Simulation summary

(001)-oriented TiSi2O6 surface (No. 5) by r2SCAN meta-GGA => ionization potential 8.50 eV
Ga2SbAs (Pmn21), (010) surface by r2SCAN+rVV10 => ionization potential 4.71 eV
RbSnF3 (Pnma), (001) surface by r2SCAN meta-GGA => ionization potential 5.98 eV
(110)-oriented zinc-blende ZnS surface by r2SCAN+rVV10 => ionization potential 6.31 eV [measured: ionisation energy = 7.5 eV ((110) face, photoemission)]
(210)-oriented La2BeO4 surface (No. 62) by r2SCAN meta-GGA => ionization potential 5.03 eV
(110)-oriented Be4AlPSe4 surface (No. 36) by r2SCAN meta-GGA => ionization potential 6.07 eV
(001)-oriented PrSb3S6 surface (No. 11) by r2SCAN+rVV10 (remark: 4f levels left out) => ionization potential 6.13 eV
Cu2HfSe3 (C2/m), (20-1) surface by r2SCAN meta-GGA => ionization potential 5.14 eV
(11-20)-oriented AgInS2 surface (No. 166) by r2SCAN meta-GGA => ionization potential 5.83 eV
(110)-oriented Sb2O3 surface (No. 56) by r2SCAN+rVV10 => ionization potential 5.38 eV
PtSiS (Pbca), (001) surface by r2SCAN meta-GGA => ionization potential 5.74 eV
(10-14)-oriented NiGe(BO3)2 surface (No. 148) by r2SCAN+U => ionization potential 7.39 eV
(120)-oriented BeSiP2 surface (No. 33) by r2SCAN meta-GGA => ionization potential 5.53 eV
(110)-oriented SrNiH3 surface (No. 63) by r2SCAN meta-GGA => ionization potential 1.67 eV
(110)-oriented RbAlTe2 surface (No. 140) by r2SCAN+rVV10 => ionization potential 3.24 eV
G-type Nd2Si2O7 (P21/c), (10-1) surface by r2SCAN meta-GGA (remark: 4f levels left out) => ionization potential 5.67 eV